Simulation summary

OFR2 run on Ni4AlCa (space group F-43m) finished: computed band gap = 0.00 eV
DFT-r2SCAN run on Ba2AsTaO6 (space group Fm-3m) finished: computed band gap = 2.61 eV
r2SCAN+D3(BJ) run on GaIn3Se3S (space group Cm), under an applied pressure of 6 GPa finished: computed band gap = 1.10 eV
RS-DDH run on Al3BP3Sb (space group Amm2) finished: computed band gap = 1.40 eV
DFT-HSE06 run on HfTi4S10 (space group C2/m), +0.8% biaxial strain in the (001) plane finished: computed band gap = 0.84 eV
HSE06+D3(BJ) run on MgGeO3 (space group P21/m) finished: computed band gap = 4.87 eV [measured: MgGeO3 (Pbca): optical gap 5.68 eV (polycrystal, 295 K, diffuse reflectance)]
DFT-HSE06 run on Hf4CF3 (space group Pm-3m), using the Hf4CN3 cell parameters finished: computed band gap = 0.00 eV
HSE06+D3(BJ) run on Mo3S5Te (space group Cm) finished: computed band gap = 1.03 eV